First-principles data

When RbFeS2 [C2/m] is calculated with WC, the largest on-site spin moment is 2.415 μB. As measured, RbFeS2 (C2/c) has an ordered moment of 1.8 μB (powder, for Fe, neutron diffraction).
When KTmS2 [R-3m] is calculated with HSE12, the largest on-site spin moment is 1.998 μB.
We ran r2SCAN on a neutral Te vacancy in SrTeO4 [I41/a] (24-atom cell) (remark: doubtful: two programs disagree under PBEsol) and found that its largest on-site spin moment is 1.313 μB.
We ran r2SCAN on GdTl9Te6 [I4/m] and found that its largest on-site spin moment is 7.062 μB.